BaNd2BeO5 (P21/c): theory against experiment

Volume
- experiment: 13.39 Å³/atom (diffraction)
- calculated, r2SCAN: 13.48 Å³/atom